Simulation summary

monoclinic MnSe₂O₅(001) surface (space group C2/c, No. 15), 12.7-Å-thick slab
functional: GGA-PBEsol
max. atomic spin moment m_s: 4.240 μB

HNiOF (space group R3m), Pd substituting for Ni, 1 in 7
functional: HSE06
max. atomic spin moment m_s: 1.747 μB

cubic Cs₂NaCrF₆(110) surface (space group Fm-3m, No. 225), 9.2-Å-thick slab
functional: r²SCAN
max. atomic spin moment m_s: 2.556 μB

triclinic Mg₂CuAs₂O₈(001) surface (space group P-1, No. 2), 12.4-Å-thick slab
functional: GGA-PBEsol
max. atomic spin moment m_s: 0.618 μB

tetragonal MgMnTe₂ (space group P-4m2, No. 115)
functional: CAM-B3LYP
remark: not the ground state
max. atomic spin moment m_s: 4.480 μB

NaBa₂RuO₆, (110)-cut slab, ca. 12 Å thick
functional: HSE06
max. atomic spin moment m_s: 0.582 μB

rhombohedral Ce₂SeF₄ (space group R-3m, No. 166)
functional: HSE06
max. atomic spin moment m_s: 0.921 μB

ordered Zr₀.₅Ti₀.₅SeTe, Sc_Zr center in a sheet, site fraction 1/12
functional: HSE06
max. atomic spin moment m_s: 0.145 μB

monoclinic ordered In₀.₅Ga₀.₃₇₅Al₀.₁₂₅P (space group Pm, No. 6), neutral V_In center (site 1 of 4), 32 atoms/cell
functional: r²SCAN
max. atomic spin moment m_s: 0.468 μB

Cs2KMoBr4Cl2 (space group I4/mmm)
functional: revTPSS
max. atomic spin moment m_s: 2.429 μB

EuI2 (space group P21/c), (001) surface, 7.7 Å film
functional: HISS
max. atomic spin moment m_s: 6.984 μB

tetragonal Li₄IrO₄(110) surface (space group I4/m, No. 87), 10.1-Å-thick slab
functional: r2SCAN+D3(BJ)-ATM
remark: not the ground state
max. atomic spin moment m_s: 1.438 μB

NiSeO4 (space group Cmcm)
functional: PBEsol+U
max. atomic spin moment m_s: 1.765 μB

wolframite-type NiMoO₄ (space group P2/c, No. 13)
functional: HSE06
remark: not the ground state
max. atomic spin moment m_s: 1.710 μB
observed: NiMoO4 (C2/m): ordered moment = 1.62 μB (for Ni, 1.5 K, neutron powder diffraction)

alpha-AgGaO₂, Ru_Ga center, site fraction 1/7
functional: GGA-PBEsol
remark: doubtful: two programs disagree under PBEsol
max. atomic spin moment m_s: 0.848 μB

double perovskite Ba₂ZnReO₆
functional: r2SCAN-L
max. atomic spin moment m_s: 0.751 μB

orthorhombic AgCoCl₃ (space group Cmc2₁, No. 36), freestanding sheet, thickness 1 layer
functional: r2SCAN+D3(BJ)
remark: not the ground state
max. atomic spin moment m_s: 2.546 μB

monoclinic ordered In₀.₅Ga₀.₁₂₅Al₀.₃₇₅P (space group Cm, No. 8), neutral V_In center (site 3 of 3), 32 atoms/cell
functional: r2SCAN+rVV10
max. atomic spin moment m_s: 0.076 μB

tetragonal Cs₄RuO₄(100) surface (space group I4/m, No. 87), 17.0-Å-thick slab
functional: HSE06
remark: not the ground state
max. atomic spin moment m_s: 1.172 μB

Cu4MnSi2S7 (space group P1)
functional: r2SCAN+rVV10
max. atomic spin moment m_s: 4.282 μB

monoclinic BaH₄O₂Br₂ (space group C2/c, No. 15), N_O center, site fraction 1/16
functional: r²SCAN
remark: doubtful: two programs disagree under PBEsol
max. atomic spin moment m_s: 0.303 μB

Cs2MnF2Cl4 (space group I4/mmm), (100) surface, 3.4 Å film
functional: HISS
max. atomic spin moment m_s: 2.914 μB

rhombohedral CoSnF₆(10-10) surface (space group R-3, No. 148), 7.6-Å-thick slab
functional: HSE12
max. atomic spin moment m_s: 2.737 μB

rhombohedral CoAlF₆(10-10) surface (space group R-3, No. 148), 7.2-Å-thick slab
functional: HSEsol
max. atomic spin moment m_s: 3.317 μB